First-principles data

cubic Lu₃InC (space group Pm3̄m) / LDA / density of states N(E) averaged over approximately EF ± 0.2 eV 0.151 states/eV per atom
trigonal MgZnO₂ (space group P3m1) / revPBE / cell volume per atom 12.7 A^3/atom
zinc-blende aluminum arsenide (space group F4̄3m) / SevenNet-0 (machine-learned potential) (remark: without LO-TO splitting) / highest optical phonon frequency at Γ 289 1/cm; vs lab value: highest zone-centre phonon 363 cm⁻¹ (zinc blende, Raman)
tetragonal InAl₂P₂As (space group I4̄m2) / PET-OMAD-S (machine-learned potential) (remark: without LO-TO splitting) / highest optical phonon frequency at Γ 413 1/cm